crystal & symmetry & case & method & remark & highest zone-center phonon [cm⁻¹] & experimental value \\
\hline
InSc$_{2}$N$_{3}$ & #139 & -0.75% uniaxial strain parallel to [001] & DFT (PBE) & without LO-TO splitting & 568 & - \\
WTi$_{2}$HfO$_{8}$ & #44 & - & MACE-MPA-0 (machine-learned potential) & without LO-TO splitting & 698 & - \\
CdMgSe$_{2}$ & #160 & +1% (10-10) biaxial strain & r2SCAN meta-GGA & without LO-TO splitting & 276 & - \\
InCa$_{3}$ & #225 & -0.75% (111) biaxial strain & DFT (PBEsol) & without LO-TO splitting & 189 & - \\
In3TeSeS & Cm & - & PBE+D3(BJ) & without LO-TO splitting & 281 & - \\
BaB6 & Pm-3m & -1.2% biaxial strain in the (110) plane & DFT (PBEsol) & doubtful; without LO-TO splitting & 1168 & - \\
Sc$_{3}$Y$_{2}$N$_{5}$ & #12 & - & PET-OMat-S (machine-learned potential) & without LO-TO splitting & 587 & - \\
B2 CsCl & - & - & revPBE & without LO-TO splitting & 67 & CsCl (Pm-3m): highest zone-centre phonon 101 cm⁻¹ (film, far-infrared transmission) \\
GeSi3 & P3m1 & -3% biaxial strain in the (0001) plane & Tersoff (force field) & without LO-TO splitting & 553 & Si0.75Ge0.25 (diamond-type random alloy, Fd-3m): highest zone-centre phonon 502 cm⁻¹ (film, 300 K, Raman scattering) \\
Ru$_{3}$LaSi$_{2}$ & #191 & - & DFT (PBEsol) & without LO-TO splitting & 433 & - \\
SnHf$_{2}$O$_{6}$ & #164 & at a pressure of 5 GPa & DFT (PBEsol) & without LO-TO splitting & 609 & - \\
ZnCdTe$_{2}$ & #115 & - & PET-OMat-S (machine-learned potential) & without LO-TO splitting & 162 & - \\
2H-WTe$_{2}$ & #194 & - & optB88-vdW & without LO-TO splitting & 227 & - \\
HgAg$_{2}$SiTe$_{4}$ & #121 & - & DFT-LDA & without LO-TO splitting & 353 & - \\
Fe3NiB2 & Fmm2 & - & MACE-MPA-0 (machine-learned potential) & without LO-TO splitting & 496 & - \\
hcp Al & P63/mmc & +3% shear strain between [1-100] and [11-20] & DFT (PBEsol) & without LO-TO splitting & 319 & - \\
Sr$_{2}$NaSiI & #99 & +2.25% [100]/[001] shear strain & DFT (PBEsol) & without LO-TO splitting & 278 & - \\
NiAs-type CuSn & #194 & +1% uniaxial strain parallel to [0001] & DFT-LDA & without LO-TO splitting & 234 & - \\
Zr$_{2}$GeSiS$_{2}$ & #115 & -1.6% (001) biaxial strain & PET-OMat-S (machine-learned potential) & without LO-TO splitting & 318 & - \\
HgCdSe$_{2}$ & #115 & - & Stillinger-Weber (force field) & without LO-TO splitting & 243 & - \\
InGaAl2N4 & Cm & +1.2% uniaxial strain along [010] & DFT (PBEsol) & without LO-TO splitting & 713 & - \\
CoZrGe$_{2}$Si$_{2}$ & #160 & - & MACE-MPA-0 (machine-learned potential) & without LO-TO splitting & 383 & - \\
YGaN2 & I41/amd & - & PET-OMat-S+D3(BJ) (machine-learned potential) & without LO-TO splitting & 614 & - \\
Co3Pb2S2 & R-3m & - & SevenNet-l3i5 (machine-learned potential) & without LO-TO splitting & 389 & - \\
Y$_{4}$LaN$_{5}$ & #166 & - & PET-MAD-S 1.6 (machine-learned potential) & without LO-TO splitting & 549 & - \\
SnSrO$_{3}$ & #148 & at the lattice parameters of CdSnO$_{3}$ & DFT (PBEsol) & without LO-TO splitting & 674 & - \\
Sb$_{2}$Te$_{2}$S & #160 & - & DFT-LDA & without LO-TO splitting & 207 & - \\
Li$_{2}$GeMoO$_{6}$ & #148 & +1.5% [11-20]/[1-100] shear strain & DFT (PBEsol) & without LO-TO splitting & 858 & - \\
GaB$_{4}$N$_{3}$Sb$_{2}$ & #160 & - & PET-MAD-S 1.6 (machine-learned potential) & without LO-TO splitting & 1140 & - \\
MgCdZnO3 & P3m1 & +1% biaxial strain in the (11-20) plane & DFT (PBEsol) & without LO-TO splitting & 518 & - \\
PtCoMoTi & #216 & - & DFT (PBE) & not the ground state; without LO-TO splitting & 227 & - \\
zinc-blende ZnS & - & - & DFT (PBEsol) & without LO-TO splitting & 282 & highest zone-centre phonon 276.9 cm⁻¹ (inelastic neutron scattering at room temperature) \\